{"compound": "LaRuAsO", "space_group": "P4/nmm", "method": "DFT-r2SCAN", "formation energy [eV/atom]": -2.10}
{"compound": "orthorhombic AuAg", "space_group": "Pmmn", "method": "AM05", "volume [Å³/atom]": 16.8}
{"compound": "tetragonal Zr7Mo", "space_group": "P4/mmm", "system": "cell parameters taken from Ta7Mo", "method": "DFT (LDA)", "density of states within about 0.2 eV of the Fermi level [states/eV per atom]": 1.231}
{"compound": "monoclinic Ca3WO6", "space_group": "C2/m", "system": "[100] axis strained uniaxially by +1.5%", "method": "DFT-r2SCAN", "volume [Å³/atom]": 13.2, "observed": "unstrained Ca3WO6 (P21/c): volume 12.91 Å³/atom (diffraction)"}
{"compound": "trigonal BaCaLi2P2", "space_group": "P-3m1", "method": "PET-OMAD-S (machine-learned potential)", "remark": "without LO-TO splitting", "highest zone-center phonon [cm-1]": 406}
{"compound": "trigonal Ba3ZrSn2O9", "space_group": "P-3m1", "method": "DFT (LDA)", "calculated band gap [eV]": 2.66}
{"compound": "trigonal HfTiGe2C4", "space_group": "P3m1", "method": "AM05", "formation energy [eV/atom]": 0.27}
{"compound": "epsilon-InSe", "method": "HSE06+D3", "remark": "without LO-TO splitting", "highest zone-center phonon [cm-1]": 230, "observed": "highest zone-centre phonon 226 cm⁻¹ (Raman scattering)"}
{"compound": "monoclinic Sr4Te2BrCl3", "space_group": "Cm", "method": "DFT-HSE06", "calculated smallest direct gap [eV]": 3.851}
{"compound": "orthorhombic ZrGeO4", "space_group": "Cmmm", "method": "SevenNet-0 (machine-learned potential)", "remark": "without LO-TO splitting", "highest zone-center phonon [cm-1]": 750, "observed": "ZrGeO4 (I41/a): highest zone-centre phonon 802 cm⁻¹ (powder, Raman spectroscopy)"}
{"compound": "tetragonal RbN3", "space_group": "P4/mmm", "method": "DFT (LDA)", "formation energy [eV/atom]": -0.37, "observed": "RbN3 (I4/mcm): formation enthalpy -0.29 kJ/mol"}
{"compound": "TlInCd2F4Cl2", "space_group": "I4mm", "system": "at 1 GPa", "method": "DFT-PBEsol", "lowest optical phonon at the zone centre (negative if imaginary) [cm⁻¹]": 44.65}